At the HSE06 level, orthorhombic LuIn<sub>2</sub>Ga<sub>2</sub>N<sub>5</sub> [Imm2, orthorhombic] shows a theoretical band gap of 1.6 eV. At the PBEsol level, SrGeF6 [R-3m] shows a bulk modulus of 63 GPa. Measurements on unstrained Si (Fd-3m) find a volume of 20.02 Å³/atom (298 K, diffraction). According to spline MEAM (force field), open-framework silicon (Si24) (-1.6% [010] uniaxial strain) has a volume of 21 Å³/atom. According to HSE06, rhombohedral K<sub>3</sub>RbMgAs<sub>2</sub> [R3m, rhombohedral] has a theoretical band gap of 0.9 eV.